Computed values

Q: What does HISS give for Ba2RbP5O15 (Pc) (on the r2SCAN structure)?
A: The theoretical smallest valence-to-conduction band separation at the same k-point is 8.18 eV.

Q: What does PBE+U give for jamesonite FePb4Sb6S14 (remark: it relaxed far from the starting structure)?
A: The theoretical smallest valence-to-conduction band separation at the same k-point is 1.29 eV.

In experiments on TlSe (I4/mcm), the smallest direct gap is 0.99 eV (in the basal plane, polarised optical measurement).
Task: estimate the B3LYP result for tetragonal TlSe.
Answer: theoretical smallest valence-to-conduction band separation at the same k-point 1.97 eV

Task: estimate the r²SCAN0 result for SnCsI3 (Pnma) (remark: it relaxed far from the starting structure).
Answer: theoretical smallest valence-to-conduction band separation at the same k-point 1.77 eV

Q: What does HSE give for AlNa3F6 (P21/c)?
A: The theoretical smallest valence-to-conduction band separation at the same k-point is 9.18 eV.

Task: estimate the PBE0 result for orthorhombic FeTe2 (on the r2SCAN structure).
Answer: theoretical smallest valence-to-conduction band separation at the same k-point 2.13 eV

When Sb2O3 (orthorhombic, Pccn) is measured, the optical gap is 3.3 eV.
Q: What does PBE0 give for Sb2O3 (Fd-3m)?
A: The theoretical smallest valence-to-conduction band separation at the same k-point is 5.36 eV.

As measured, CoP2 (P21/c) has a band gap of 0.34 eV (powder, temperature dependence of resistivity).
Task: estimate the PBE0 result for CoP2 (P21/c).
Answer: theoretical smallest valence-to-conduction band separation at the same k-point 1.18 eV

Task: estimate the r²SCAN0 result for In3Ru (P42/mnm) (on the r2SCAN structure).
Answer: theoretical smallest valence-to-conduction band separation at the same k-point 1.82 eV

Experiment gives Ti2La2O7 (P21) a band gap of 4.05 eV (layered perovskite, powder, UV-Vis diffuse reflectance).
Q: What does LAK give for layered perovskite Ti2La2O7 (P21) (on the r2SCAN structure)?
A: The theoretical smallest valence-to-conduction band separation at the same k-point is 3.49 eV.

Measurements on Tm2CdS4 (Fd-3m) find a band gap of 2.4 eV (spinel).
Task: estimate the AM05 result for Tm2CdS4 (Fd-3m) (remark: 4f levels left out).
Answer: theoretical smallest valence-to-conduction band separation at the same k-point 1.04 eV

Measurements on Hg3Se2Br2 (C2/m) find a band gap of 2.22 eV (direct).
Task: estimate the HISS result for Hg3Se2Br2 (C2/m) (on the r2SCAN+rVV10 structure).
Answer: theoretical smallest valence-to-conduction band separation at the same k-point 2.87 eV

Q: What does r²SCAN0 give for ZnLa2BaO5 (I4/mcm)?
A: The theoretical smallest valence-to-conduction band separation at the same k-point is 6.03 eV.

Task: estimate the BEEF-vdW result for Cs2AgF4 (Cmce).
Answer: theoretical smallest valence-to-conduction band separation at the same k-point 1.17 eV

Experiment gives FeDyO3 (Pnma) a band gap of 2.1 eV (nanostructure).
Q: What does HSE06+D3 give for FeDyO3 orthoferrite (remark: 4f levels left out)?
A: The theoretical smallest valence-to-conduction band separation at the same k-point is 3.62 eV.

Q: What does B3LYP give for MnSiO3 clinopyroxene?
A: The theoretical smallest valence-to-conduction band separation at the same k-point is 4.47 eV.

Experimentally, In2Te3 (F-43m) has a smallest direct gap of 1.14 eV (298 K).
Task: estimate the HSE result for In2Te3 (Imm2) (on the r2SCAN+rVV10 structure).
Answer: theoretical smallest valence-to-conduction band separation at the same k-point 0.97 eV

Q: What does QSGW give for InBiBa2S5 (Cmc21) (on the r2SCAN+rVV10 structure)?
A: The theoretical smallest valence-to-conduction band separation at the same k-point is 3.47 eV.

Q: What does GLLB-SC give for TiAg2Cs2S4 (P42/mcm) (on the r2SCAN+rVV10 structure)?
A: The theoretical smallest valence-to-conduction band separation at the same k-point is 3.07 eV.

As measured, BaGa4Se7 (Pc) has a band gap of 2.73 eV.
Task: estimate the an optimally tuned hybrid with spin-orbit coupling result for BaGa4Se7 (Pc) (on the r2SCAN+rVV10 structure).
Answer: theoretical smallest valence-to-conduction band separation at the same k-point 3.03 eV

Task: estimate the QSGW result for CaWO4 (I41/a) (on the r2SCAN structure).
Answer: theoretical smallest valence-to-conduction band separation at the same k-point 7.73 eV

Q: What does DD-RSH-CAM give for K3B6O10Cl (R3m) (on the r2SCAN structure)?
A: The theoretical smallest valence-to-conduction band separation at the same k-point is 9.35 eV.

Task: estimate the HSE06, corrected for spin-orbit coupling result for AuCl3 (P21/c).
Answer: theoretical smallest valence-to-conduction band separation at the same k-point 2.86 eV

Task: estimate the B3LYP result for ZnB12O24H10 (P21/c) (on the r2SCAN+rVV10 structure).
Answer: theoretical smallest valence-to-conduction band separation at the same k-point 8.18 eV

When NaInO2 (R-3m) is measured, the band gap is 3.9 eV (rhombohedral delafossite, powder, diffuse reflectance spectroscopy).
Q: What does r²SCAN give for NaInO2 (R-3m)?
A: The theoretical smallest valence-to-conduction band separation at the same k-point is 2.72 eV.

Q: What does LC-ωPBE give for NaInTe2 (I4/mcm) (on the r2SCAN+rVV10 structure)?
A: The theoretical smallest valence-to-conduction band separation at the same k-point is 5.94 eV.

Q: What does G0W0@r²SCAN give for ZnAs (Pbca) (on the r2SCAN structure)?
A: The theoretical smallest valence-to-conduction band separation at the same k-point is 1.34 eV.

Q: What does HSEsol give for GaCl3 (C2/m)?
A: The theoretical smallest valence-to-conduction band separation at the same k-point is 5.75 eV.

Experimentally, CaB6 (Pm-3m) has a band gap of 1.0 eV (at X point, approximate, ARPES).
Q: What does HSE give for CaB6 (Pm-3m)?
A: The theoretical smallest valence-to-conduction band separation at the same k-point is 0.41 eV.

As measured, BaMoO4 (I41/a) has a band gap of 4.43 eV (Urbach fit of absorption edge).
Q: What does rVV10 give for scheelite-type BaMoO4 (I41/a)?
A: The theoretical smallest valence-to-conduction band separation at the same k-point is 3.87 eV.

In experiments on BP (F-43m), the smallest direct gap is 4.25 eV (film, photo- and electroreflectance).
Q: What does PBE0 give for zinc-blende BP (F-43m) (on the r2SCAN structure)?
A: The theoretical smallest valence-to-conduction band separation at the same k-point is 5.01 eV.

Task: estimate the G0W0@HSE06 result for K2ZnSn2Se6 (P4/ncc) (on the r2SCAN+rVV10 structure).
Answer: theoretical smallest valence-to-conduction band separation at the same k-point 3.31 eV